Simulation summary

| Compound | Symmetry | Case | Theory | Remark | Result | expt. |
|---|---|---|---|---|---|---|
| Al2AsSb | R3m | - | r2SCAN meta-GGA | - | E$_{form}$ -0.41 eV/atom | - |
| Sn2GeSeTe2 | P-3m1 | - | PBE0 | - | calculated minimum direct band gap 0.896 eV | - |
| Ca2FeNbO6 | P4/mmm | - | DFT (PBEsol) | - | E$_{form}$ -2.56 eV/atom | - |
| PtSn4 | Ccce | +1% biaxial strain in the (001) plane | DFT (PBEsol) | - | calculated energy band gap 0.00 eV | unstrained PtSn4 (orthorhombic PtSn4 type, Ccce): band gap = 0 eV (metallic, no gap) |
| hexagonal NiTi | P$\bar{6}$m2 | at 7.5 GPa | DFT (PBEsol) | - | DOS within ~0.2 eV of E$_F$ 1.276 states/eV per atom; average v$_F$ 2.420 10⁵ m/s | - |
| rhombohedral LaRuBi$_2$O$_6$ | R3 | - | MACE-MPA-0 (machine-learned potential) | without LO-TO splitting | top zone-centre optical mode 534 cm-1 | - |
| Ag2HgBi | F-43m | - | DFT (PBEsol) | - | E$_{form}$ 0.21 eV/atom | - |
| VTiNbO6 | Cm | -3% biaxial strain in the (001) plane | DFT (PBE) | - | lattice parameter a 14.09 Å; lattice constant b 2.931 Å; length of lattice vector c 4.987 Å; density 4.652 g/cm^3; mean nearest-neighbor separation 1.941 Å; smallest first-neighbour distance of oxygen 1.874 Å | - |
| tetragonal Hf$_2$PbBaO$_6$ | P4/mmm | -1.5% biaxial strain in the (001) plane | DFT (PBEsol) | - | out-of-plane strain ε$_⊥$ for the (001) orientation 0.810 % | - |
| trigonal PtGeSb$_2$Te$_5$ | P3m1 | +0.75% biaxial strain in the (0001) plane | rev-vdW-DF2 | - | out-of-plane strain ε$_⊥$ for the (0001) orientation -1.044 % | - |
| monoclinic HfSnSiO$_6$ | P2 | - | HSE06@PBE | - | calculated energy band gap 5.12 eV | - |
| Si clathrate VIII | - | +3.6% uniaxial strain along [001] | DFT (PBE) | without LO-TO splitting | top zone-centre optical mode 498 cm-1 | unstrained Si (Fd-3m): highest zone-centre phonon = 523 cm⁻¹ (298 K, Raman scattering) |
| Ba2TiRuO6 | P4/mmm | - | TPSS | - | calculated energy band gap 0.00 eV | - |
| SrAlGeH | P3m1 | - | DFT (PBEsol) | - | atomic volume 18.8 Å³/atom | - |
| hexagonal ZnPbK$_2$As$_2$ | P$\bar{6}$m2 | - | PET-OMat-S (machine-learned potential) | - | wavenumber of the lowest-lying optical phonon at the Brillouin zone centre (negative if imaginary) -67.03 cm-1 | - |
| orthorhombic Ti$_4$HfC$_2$N$_3$ | Imm2 | +1% biaxial strain in the (001) plane | DFT (PBE) | - | DOS within ~0.2 eV of E$_F$ 0.330 states/eV per atom; strain energy per atom 3.550 meV atom⁻¹; direction-averaged in-plane stress σ$_{ip}$ (positive for tension) 5.614 GPa | - |